MACE-MPA-0 (machine-learned potential) predicts that Li4H8O4Br3Cl (Pm) has a ΔH_f of -1.43 eV per atom.
DFT (PBEsol) predicts that lithium osmate (R-3c) has a ΔH_f of -1.41 eV per atom.
DFT (PBEsol) predicts that ordered Hf0.5Ti0.5O2 (P2_1) has a ΔH_f of -3.30 eV per atom. Experiment gives HfTiO4 (orthorhombic alpha-PbO2 type, disordered, Pbcn) a formation enthalpy of -2034 kJ/mol (powder, 298 K, oxide-melt solution calorimetry with tabulated oxide enthalpies).
DFT (PBEsol) predicts that FeRhGe (P-62m) has a ΔH_f of -0.22 eV per atom.
MACE-MPA-0 (machine-learned potential) gives ordered Ta0.5Nb1.5O5 (P1) a ΔH_f of -2.79 eV per atom.
DFT (PBEsol) gives a freestanding sheet of antimony trisulfide a ΔH_f of -0.26 eV per atom.
DFT (LDA) predicts that Hf2Zr4Ni3Pt3Ge6 (P-4m2) (remark: doubtful: it includes the strain energy of another functional's geometry) has a ΔH_f of -0.92 eV per atom.
DFT (PBEsol) gives CoNiSbI (P3m1) a ΔH_f of 0.00 eV per atom.
MACE-MPA-0 (machine-learned potential) predicts that Fe2CoNiB2 (Fmm2) has a ΔH_f of -0.25 eV per atom.
DFT (PBEsol) gives BaSr4Ta2Nb2O15 (P3m1) a ΔH_f of -3.07 eV per atom.
DFT (PBE) predicts that La3Se2S (Immm) has a ΔH_f of -2.05 eV per atom.
DFT (r2SCAN) gives a freestanding sheet of As2Se2S (remark: doubtful: it includes the strain energy of another functional's geometry) a ΔH_f of -0.12 eV per atom.
r2SCAN+D3(BJ) predicts that Mo4S4Se3Te (Pm) has a ΔH_f of -0.83 eV per atom.
DFT (PBEsol) gives beta-quartz germanium dioxide (remark: doubtful: it includes the strain energy of another functional's geometry) a ΔH_f of -1.55 eV per atom. When GeO2 (phase not stated) is measured, the formation enthalpy is -580 kJ/mol, or -2 eV/atom (298 K).
PBE+D3(BJ) predicts that SnZnSe2 (R3m) has a ΔH_f of -0.40 eV per atom.
MACE-MPA-0 (machine-learned potential) gives ScTaB4 (Pmmm) a ΔH_f of -0.87 eV per atom.